At the HISS level, the (100) surface of NbW4Mo2 (space group Fmm2) (7.9 Å film) shows an electron work function of 4.03 eV.
According to DFT-PBEsol, MgAgBi (space group F-43m) has a mean atomic volume of 24.4 Å3/atom.
According to DFT-PBEsol, Rb4Mg2IClBr6 (space group C2/m) has an energy of mixing ΔE_mix (reference states: Rb2MgClBr3 and Rb2MgIBr3, both in space group Immm) of -0.943 meV atom⁻¹.
According to r2SCAN+D3(BJ)-ATM+SOC, the (100) face of LaRhAgGa2 (space group P4/nmm) (6.5 Å thick film) (remark: doubtful: it includes the strain energy of another functional's geometry) has a specific surface energy of 1.36 J m⁻².
According to PET-OMAD-S (machine-learned potential), In4GaAs5 (space group R3m) has a ΔHf of -0.20 eV/atom.
At the DFT-r2SCAN level, MgGa8 (space group I4/mmm) shows a density of states within about 0.4 eV of the Fermi energy of 0.364 states/eV per atom and a highest phonon frequency at q = 0 for the cell used in the calculation of 206.3 cm^-1.
According to DFT-r2SCAN, Cs3GaAs2 (space group C2/c) has a mean atomic volume of 45.6 Å3/atom. Experiment gives Cs3GaAs2 (P21/c) a volume of 40.30 Å³/atom (diffraction).
According to DFT-PBEsol, V_Al⁰ in Zr2AgAl (space group P4/mmm) (vs. pure elements, 32 atoms/cell) has a defect formation energy of 2.97 eV.
At the DFT-PBEsol level, a 2D sheet of WO2F2 (tungsten dioxydifluoride) shows an electron work function of 8.95 eV.
At the r2SCAN+D3(BJ)-ATM level, He_i⁰ in Rb2ReCl6 (space group Fm-3m) (simulation box of 36 atoms) (remark: not the ground state) shows a net spin magnetic moment per cell of 12 Bohr magnetons and a largest local magnetic moment (spin contribution) of 2.065 Bohr magnetons.
At the DFT-HSE06 level, a neutral Bi vacancy in LiSc2BiO6 (space group R3) (40-atom cell) shows a calculated largest gap near EF of 1.503 eV, a calculated E_LUMO − E_HOMO of 1.503 eV, a net spin magnetic moment per cell of 5 Bohr magnetons and a largest local magnetic moment (spin contribution) of 0.808 Bohr magnetons.
According to DFT-HSE06, a vanadium atom occupying an Ir lattice site in CaIrO3 (calcium iridate) (space group P6322) (1/6 substitution) has a density of states within about 0.4 eV of the Fermi energy of 0.066 states/eV per atom.